When Tl2O [R-3m] is calculated with vdW-DF3-opt2, the volume is 23.3 Å³ per atom. Experimentally, it has a volume of 22.51 Å³/atom (diffraction). We ran r2SCAN+rVV10 on hexagonal Y5Pt3 [P63/mcm] and found that its volume is 23.6 Å³ per atom. We ran r2SCAN+U on monoclinic LaY15Mo16O48 [Cm] and found that its volume is 12.4 Å³ per atom. We ran r2SCAN+rVV10 on trigonal YCuTe2 [P3m1] and found that its volume is 27.8 Å³ per atom. We ran r2SCAN meta-GGA on Ag2BiO3 [Pnn2] and found that its volume is 15.2 Å³ per atom. In the lab, Ag2BiO3 (Pnn2) shows a volume of 15.10 Å³/atom (diffraction). When tetragonal Zn2HfO4 [P4122] is calculated with HSE06 hybrid DFT, the volume is 11.8 Å³ per atom. We ran PBE0 on Ba3SrLa8F32 [Cm] (no spin) and found that its volume is 16.1 Å³ per atom. We ran r2SCAN meta-GGA on beta-tin [I41/amd] and found that its volume is 27.6 Å³ per atom. In experiments on Sn (I41/amd), the volume is 27.06 Å³/atom (298 K, diffraction). We ran HSE06 hybrid DFT on monoclinic Cu2GeTeS2 [Cc] and found that its volume is 21.2 Å³ per atom. When monoclinic HfTi3TaN4 [Cm] is calculated with r2SCAN meta-GGA, the volume is 11.1 Å³ per atom. When C40 tantalum digermanide is calculated with DFT-LDA, the volume is 15.5 Å³ per atom. Experiment gives TaGe2 (P6222) a volume of 15.79 Å³/atom (diffraction). When orthorhombic SiH2 [Cmcm] is calculated with HSE06 hybrid DFT, the volume is 18.7 Å³ per atom. When monoclinic Zr8CN2 [C2/m] is calculated with r2SCAN meta-GGA, the volume is 18.0 Å³ per atom. We ran r2SCAN meta-GGA on triclinic Na2Se2O7 [P-1] and found that its volume is 14.0 Å³ per atom. When orthorhombic RbPdCd3 [Imma] is calculated with r2SCAN+rVV10, the volume is 28.2 Å³ per atom. When cubic ordered Cd0.75Zn0.25S [P-43m] is calculated with r2SCAN+rVV10, the volume is 23.4 Å³ per atom. We ran r2SCAN+rVV10 on tetragonal nickel(II) telluride [P4/nmm] and found that its volume is 20.8 Å³ per atom. In the lab, NiTe (P63/mmc) shows a volume of 18.15 Å³/atom (diffraction). We ran r2SCAN+U on tetragonal LiMnTiO4 [P4322] and found that its volume is 10.6 Å³ per atom. We ran r2SCAN+rVV10 on rhombohedral Ga3O3N [R-3m] and found that its volume is 10.2 Å³ per atom. We ran HSE06 hybrid DFT on tetragonal SrZnCl4 [I41/a] and found that its volume is 25.8 Å³ per atom. When rhombohedral potassium metaborate [R-3c] is calculated with r2SCAN meta-GGA, the volume is 14.2 Å³ per atom. When it is measured, the volume is 14.37 Å³/atom (diffraction). When Hg7In32TcSe24 [P1] is calculated with r2SCAN+rVV10, the volume is 27.8 Å³ per atom. We ran r2SCAN meta-GGA on rhombohedral ordered DySe0.5S0.5 [R-3m] and found that its volume is 22.3 Å³ per atom. When TiIrBe2 [Fm-3m] is calculated with r2SCAN meta-GGA, the volume is 11.3 Å³ per atom.